InAlN2 (P3m1), +1.5% biaxial strain in the (0001) plane, other dimensions held by PBE → average nearest-neighbour interatomic distance 1.984 Å, shortest N–X distance (X in the first shell) 1.887 Å, distance from N to its farthest first-shell neighbor 2.219 Å
AlCu6Ir (R-3m, No. 166) by PBE → calculated band-gap energy 0.00 eV
CoNiRu2 (P-6m2, No. 187), on the lattice of Ru2PtNi by PBEsol → N(E) within ~0.2 eV of EF 1.225 states/eV per atom, spin polarisation near the Fermi level 12.96 %, max. atomic spin moment ms 1.228 μ_B, direction-averaged Drude plasma frequency 5.677 eV, unscreened plasma energy in the basal plane 6.390 eV, Drude ħω_p (c-axis component) 3.874 eV
NaNbO2 (P63/mmc) by PBE → average volume per atom 11.1 Å3/atom; vs experimental value: volume 11.01 Å³/atom (diffraction)
WSSe, sheet, +1.6% biaxial strain in its plane by LDA (remark: doubtful) → electron affinity χ 4.42 eV
Pb7S6Se (C2/m, No. 12) by PBE (remark: doubtful) → average electron effective mass 0.15 m_0
AlLa2O6Y (Pm, No. 6) by SevenNet-l3i5 (machine-learned potential) → enthalpy of formation -3.28 eV/atom
O4PbSn3, 2D slab by SCAN (remark: doubtful) → electron affinity χ 2.10 eV
rock-salt ZrN (Fm-3m) by PBE → average volume per atom 12.1 Å3/atom; vs experimental value: volume 11.99 Å³/atom (diffraction)
InGaNSb (P3m1), -3% biaxial strain in the (0001) plane by PBEsol → (0001) out-of-plane strain 2.765 %
AlN2Sc (P-3m1, No. 164) by TPSS → calculated direct band gap 1.413 eV
Fe8Hf3W (P3m1, No. 156) by SCAN → N(E) within ~0.4 eV of EF 0.747 states/eV per atom, spin polarisation near the Fermi level 7.34 %, max. atomic spin moment ms 2.436 μ_B
CoO8Sr4W (Cmmm, No. 65) by PBE+U → max. atomic spin moment ms 2.710 μ_B
PbSe2Ta (P-6m2, No. 187), -3% uniaxial strain along [11-20], other dimensions held by r2SCAN (remark: doubtful) → strain energy per atom 9.104 meV/atom
C54 titanium disilicide, +2% uniaxial strain along [010] by PBE → N(E) within ~0.2 eV of EF 0.369 states/eV per atom
Ga3O12Sc3W (R3, No. 146), on the lattice of In3Ga3WO12 by optB86b-vdW (remark: doubtful) → average electron effective mass 3.74 m_0
GdSb4Sc (Amm2, No. 38) by PBE → average volume per atom 26.3 Å3/atom
ScTaPb2Ge2 (C2), +3% biaxial strain in the (100) plane by PBE → a 5.621 Å, cell length b 9.671 Å, c 5.665 Å, mass per unit volume 9.937 g/cc, average nearest-neighbour interatomic distance 2.879 Å, shortest Ge–X distance (X in the first shell) 2.834 Å
Al3B2InN6 (P3m1, No. 156) by PET-MAD-S 1.6 (machine-learned potential) → minimum optical phonon frequency ω_min at the Γ point (imaginary modes negative) 72.96 cm^-1
Hf2N5Ti3 (Immm, No. 71) by PET-OMat-S (machine-learned potential) → average volume per atom 10.5 Å3/atom
SrTiO3 (strontium titanate) (P4mm, No. 99) by GW (G0W0 from PBE) → calculated band-gap energy 3.37 eV; vs experimental value: SrTiO3 (Pm-3m): band gap 3.2 eV (powder, photoelectrochemical photocurrent spectrum)
Cu2InAlO4 (P-3m1), +1% biaxial strain in the (10-10) plane by PET-OMAD-S+D3(BJ) (machine-learned potential) → average volume per atom 11.6 Å3/atom
MnO4Ti (Cmmm, No. 65) by PET-OMat-S (machine-learned potential) → minimum optical phonon frequency ω_min at the Γ point (imaginary modes negative) 74.87 cm^-1
MgO6Sn5 (Cm, No. 8), at 9 GPa by HSE06@PBE → calculated direct band gap 0.983 eV